Calculated properties

ilmenite FeO3Ti by PBE+U => computed least direct gap 2.21 eV
BaSm2Ti4O12 (barium samarium titanium oxide) in Pm, monoclinic by PBEsol => lattice constant a 12.135 Å, lattice constant b 7.588 Å, lattice constant c 22.315 Å, cell angle β 90.35 degrees
tetragonal Mo5Si3 in I4/mcm by r²SCAN => volume 14 Å³ per atom; vs observed: volume = 14.17 Å³/atom (diffraction)
K2CrO4 in Pnma by PBE+U => electronic permittivity 2.69
rock-salt BrLi in Fm-3m, cubic by PBE0 => isotropic shear modulus 17.3 GPa, isotropic Young's modulus 42.6 GPa, isotropic Poisson's ratio 0.234, elastic constant C11 44.6 GPa, elastic constant C12 17.8 GPa, elastic constant C13 17.8 GPa; vs observed: shear modulus = 14.7 GPa (rock salt, 300 K, Hill average of single-crystal elastic constants, ultrasonic pulse), Young's modulus = 37.67 GPa (NaCl structure, polycrystal, 298 K, Voigt-Reuss-Hill average of single-crystal constants, from single-crystal elastic constants), Poisson's ratio = 0.256 (298 K, isotropic value quoted from compiled elastic data), C11 = 39.4 GPa (300 K), C12 = 18.8 GPa (single crystal, 298 K)
B4Li2O7 in I41cd, tetragonal by PBEsol, Reuss's bound, as under hydrostatic pressure => bulk modulus 33 GPa
cubic double perovskite Ba2O6TaY by PBE+D3 => electronic permittivity 4.60
BaCuSeF in P4/nmm by SCAN => lattice constant a 4.210 Å, lattice constant c 9.152 Å; vs observed: a = 4.239, c = 9.122 Å
PbFCl-type ClFSr by vdW-DF3-opt2 => bulk modulus 56 GPa; vs observed: bulk modulus = 61 GPa
FeSO4 in Pnma by HSE06 => computed band gap 4.1 eV
YbP (ytterbium phosphide) in Fm-3m, cubic by r²SCAN+D4 => magnetic moment 0.3 μB per atom
Cs2Hg3S4 in Ibam by r²SCAN+D3 => formation energy -0.7 eV per atom
NiO4S in Cmcm, orthorhombic by PBEsol => spin moment of Ni 1.55 μB; vs observed: ordered moment = 2.1 μB (orthorhombic, for Ni, 4.2 K)
cubic BaF2 in Fm-3m, cubic by optB88-vdW => isotropic shear modulus 24.5 GPa, isotropic Young's modulus 64.8 GPa, isotropic Poisson's ratio 0.320, elastic constant C11 92.1 GPa, elastic constant C12 43.9 GPa, elastic constant C13 43.9 GPa; vs observed: shear modulus = 25 GPa (cubic, 293 K, polycrystal average from single-crystal data), Young's modulus = 65 GPa, Poisson's ratio = 0.31 (fluorite), C11 = 90.1 GPa (fluorite, single crystal), C12 = 40.3 GPa (fluorite, single crystal)
B2 RhY in Pm-3m, cubic by vdW-DF3-opt2 => spin moment of Rh 0.00 μB
Nb3Ir in Pm-3n by rVV10 => lattice constant a 5.205 Å; vs observed: a = 5.14 Å (A15)
InBr3 (indium bromide) in C2/m, monoclinic by r²SCANh => computed band gap 3.9 eV
NaCl (sodium chloride) by r²SCAN0 (remark: of the electrons alone, at long wavelengths) => refractive index 1.53, birefringence 0.000; vs observed: refractive index = 1.5443 (visible light)
D024 Ni3Ti by r²SCAN0 => volume 11 Å³ per atom; vs observed: volume = 11.67 Å³/atom (diffraction)
ZnTa2O6 in P42/mnm by HSEsol (remark: of the electrons alone, at long wavelengths) => refractive index 2.17, birefringence 0.0779
Ti-Rh compound TiRh3 in Pm-3m, cubic by r²SCAN+D4 => volume 14 Å³ per atom; vs observed: volume = 13.96 Å³/atom (diffraction)
Ba3GeS5 in Pnma, orthorhombic by BEEF-vdW => computed least direct gap 2.19 eV; vs observed: band gap = 3.0 eV (orthorhombic, single crystal)
ferroelectric LiO3Ta by r²SCANh => lattice constant a 5.124 Å, lattice constant c 13.772 Å; vs observed: a = 5.154, c = 13.781 Å (single crystal, 298 K, congruent composition)
CO3Rb2 in P21/c, monoclinic by r²SCAN => volume 18 Å³ per atom; vs observed: volume = 17.98 Å³/atom (diffraction)
alpha-ClCs by HSEsol => formation energy -2.1 eV per atom; vs observed: formation enthalpy = -443.1 kJ/mol (298.15 K, evaluated thermochemical data)
chiolite Al3F14Na5 by PBE0 => lattice constant a 7.043 Å, lattice constant c 10.452 Å; vs observed: a = 7.019, c = 10.41 Å (chiolite)
BaV2O5(SeO3) in Pnma by revPBE (remark: it relaxed far from the starting structure) => formation energy -2.0 eV per atom
double perovskite La2MgO6Ti by B3LYP => lattice constant a 5.584 Å, lattice constant b 5.659 Å, lattice constant c 9.691 Å, cell angle β 125.12 degrees; vs observed: a = 5.564 Å (powder XRD, on the paper's own axes)
antigorite m = 17 (H62Mg48O147Si34) by r²SCAN+D4 => volume 10 Å³ per atom
calcite-type CO3Zn by vdW-DF2, Reuss's bound, as under hydrostatic pressure => bulk modulus 104 GPa; vs observed: bulk modulus = 124 GPa
tetragonal Br5CsPb2 by B3LYP => elastic constant C33 11.2 GPa, elastic constant C44 4.2 GPa, elastic constant C66 10.3 GPa
rock-salt CdO by vdW-DF3-opt2 (remark: the same as its TO mode, since it is a metal in this method) => LO phonon at Γ 253 cm⁻¹; vs observed: zone-centre LO phonon = 527 cm⁻¹ (cubic)